Formula; Symmetry; Case; Functional; Remark; Result; experiment
pyrargyrite Ag3SbS3; -; -; HSE06@PBE; -; computed minimum vertical band gap 1.847 eV; -
La3TiAl2O9; P4/mmm; +3% biaxial strain in the (001) plane, other dimensions held; DFT-PBE; -; magnetization M 0.0 μB/atom; -
3R-CaSi2; R-3m; -2.4% biaxial strain in the (0001) plane; DFT-PBE; -; "electronic density of states near the Fermi level (within about 0.2 eV) 0.217 states/eV per atom; mean Fermi velocity ⟨v_F⟩ 4.126 10⁵ m/s; E_strained − E_unstrained 13.40 meV/atom; half-trace of the in-plane stress tensor (compression negative) -4.180 GPa"; -
Cu2SSe; P-6m2; -; DFT-PBE; -; "length of lattice vector a 3.937 angstrom; length of lattice vector c 17.06 angstrom; crystallographic density D_x 5.180 g cm⁻³; ⟨d_NN⟩ 2.311 angstrom; minimum first-shell coordination distance d_min of Cu 2.273 angstrom; distance from Cu to its farthest first-shell neighbor 2.492 angstrom"; -
In4PAs2Sb; R3m; -; SevenNet-l3i5 (machine-learned potential); -; V/N 31 Å3/atom; -
GeSiO4; P-3m1; on the lattice of SnSiO4; optB88-vdW; -; computed minimum vertical band gap 0.554 eV; -
B2 GdCu; -; at 4 GPa; CHGNet 0.3.0 (machine-learned potential); -; V/N 20 Å3/atom; GdCu (Pm-3m) at ambient pressure: volume = 21.47 Å³/atom (diffraction)
VMoSeTe3; P3m1; -; rev-vdW-DF2; -; E_form -0.4 eV atom⁻¹; -
InB2N3; Fmm2; -; DFT (LDA); -; E_form -1.0 eV atom⁻¹; -
HgZnTe2; R3m; -; Stillinger-Weber (force field); -; V/N 31 Å3/atom; -
ScBiSe2Te; -; isolated sheet; r²SCAN+D3(BJ); without LO-TO splitting; highest Γ-point phonon frequency 258 1/cm; -
SnO; Pmn2_1; -3% biaxial strain in the (010) plane; r²SCAN+rVV10; without LO-TO splitting; highest Γ-point phonon frequency 522 1/cm; -
CrBiO4; Cmcm; -; DFT-PBE; -; magnetization M 0.2 μB/atom; -
HfSnO4; I41/a; -; revPBE; -; V/N 12 Å3/atom; -
defect chalcopyrite CdIn2Se4; I-4; -; DFT-PBEsol; -; "elastic stiffness c33 42.94 GPa; elastic stiffness c44 22.81 GPa; Voigt-Reuss-Hill Poisson ratio ν_VRH 0.274; aggregate compressional wave velocity V_P 2.998 km s⁻¹; polycrystalline transverse sound velocity 1.672 km s⁻¹; θ_D^el 182.1 K"; -
In2PAs; P-4m2; -; PET-OMAD-S (machine-learned potential); -; V/N 27 Å3/atom; -
PtNi3Ge2Si2; Pm; -; SevenNet-l3i5 (machine-learned potential); -; "Voigt–Reuss–Hill shear modulus 43.14 GPa; VRH Young's modulus 117.9 GPa"; -
CoNi4Si10; I4/m; at 2.5 GPa; DFT-r2SCAN; -; (V − V_0)/V_0 -1.389 %; -
Ge2Bi2Se5; Cm; -; DFT (LDA); -; computed minimum vertical band gap 0.440 eV; -
LiCoOSe; R3m; -; DFT-PBEsol; -; electron band mass 1.90 m0; -
TiAl2; I4/mmm; -; DFT-PBEsol; -; "electronic density of states near the Fermi level (within about 0.2 eV) 0.513 states/eV per atom; mean Fermi velocity ⟨v_F⟩ 4.469 10⁵ m/s; direction-averaged ω_p 4.693 eV; unscreened plasma energy in the basal plane 4.856 eV; Drude plasma energy ħω_p along the c axis 4.349 eV; direction-averaged ρλ 12.77 10⁻¹⁶ Ω m²"; -
K3Cl2Br; P-6m2; P-6m2 order with 25% unlike pairs; DFT-PBEsol; doubtful: it includes the strain energy of another functional's geometry; energy relative to the P-6m2 ordering with 38% unlike pairs -1.545 meV/atom; -
MnHg2Ga2; Fmmm; -3.6% biaxial strain in the (001) plane, other dimensions held; MACE-MPA-0 (machine-learned potential); not the ground state; "E_strained − E_unstrained 26.00 meV/atom; half-trace of the in-plane stress tensor (compression negative) -5.989 GPa"; -
CuCo7; P4/mmm; -1.5% biaxial strain in the (001) plane, other dimensions held; MACE-MPA-0 (machine-learned potential); -; "E_strained − E_unstrained 6.890 meV/atom; half-trace of the in-plane stress tensor (compression negative) -7.065 GPa"; -